Compound & Symmetry & Functional & B_0 [GPa] & observed \\
\hline
Sc3Co2Zn & P4/mmm & r2SCAN & 91 & - \\
Pd4Pt2Zn & C2/m & r2SCAN & 201 & - \\
Na4Fe2O5 & P2_1/c, #14 & r2SCAN+U & 65 & - \\
Sc5Co4Si10 & P4/mbm, #127 & r2SCAN & 139 & - \\
Sc2CrZrS6 & R3, #146 & r2SCAN & 83 & - \\
MnTe & F-43m & r2SCAN+rVV10 & 42 & MnTe (F-43m): bulk modulus = 37 GPa (film, from Brillouin-scattering elastic constants) \\
UOs3B2 & P6/mmm, #191 & r2SCAN & 294 & - \\
ZrAgZn11 & C2/m, #12 & r2SCAN & 107 & - \\
CaCoRuO6 & P312, #149 & r2SCAN+U & 114 & - \\
ordered Ba0.25Sr0.75Pt2 & R3m, #160 & r2SCAN & 126 & - \\
Sb2F7 & P2_1/m, #11 & r2SCAN+rVV10 & 26 & - \\
V3P2 & P4/m, #83 & r2SCAN & 158 & - \\
Pr2Re3B6 & C2/c, #15 & r2SCAN & 222 & - \\
CaNi2Cu & R-3m, #166 & r2SCAN & 110 & - \\
HfNbSb & Pnma, #62 & r2SCAN & 148 & - \\
Ti2Al4C5 & R-3m, #166 & r2SCAN & 200 & - \\